CaMgPb2P4 [P222_1], superlattice period 2 + 2
functional: HSE06
volume: 28.5 Å³/atom

NbPd3 [Pmmn]
functional: SOGGA
volume: 14.8 Å³/atom
observed: NbPd3 (I4/mmm): volume 14.90 Å³/atom (diffraction)

Sb2S2Te, sheet, two layers, parallel, S over Te
functional: HSE06+D3
lattice constant a: 3.997 Å
mean distance to the nearest neighbour: 2.755 Å
height between the outermost atoms: 16.64 Å
spacing of the two layers' centres: 9.787 Å

Ti4Fe2IrRh [P4/nmm], superlattice period 2 + 2
functional: PBEsol+SOC
density of states within about 0.4 eV of the Fermi level: 0.817 states/eV per atom
largest spin moment on one atom: 1.119 μB
largest orbital moment on one atom, in size: 0.012 μB

FeNiCo6Al4 [Pmmm], superlattice period 1 + 1
functional: PBEsol+DMFT
largest lasting moment of a d shell in the paramagnet: 2.529 μB
largest instantaneous moment of a d shell: 2.760 μB

Cr6SnGe [P-3m1], superlattice period 2 + 2
functional: HSE06
calculated band gap: 0.00 eV

Pd4Ag2ZnHg [Pmmm], superlattice period 3 + 3
functional: PBEsol
formation energy: -0.24 eV/atom

ZrTaSeTe3 [P3m1]
functional: HSE06+D3(BJ)
remark: doubtful: it includes the strain energy of another functional's geometry
formation energy: -0.81 eV/atom

CrP [P63/mmc]
functional: HSE06
formation energy: -0.11 eV/atom
observed: CrP (Pnma): formation enthalpy -106.7 kJ/mol (298 K, relative to red phosphorus)

Cu3FeSe4 [P-43m]
functional: PBEsol
bulk modulus: 36 GPa

cubic perovskite SrNbO3
functional: r2SCAN
formation energy: -3.09 eV/atom

Ca2ZrSiO6 [P4/mmm], superlattice period 1 + 1
functional: MACE-MPA-0 (machine-learned potential)
volume: 12.2 Å³/atom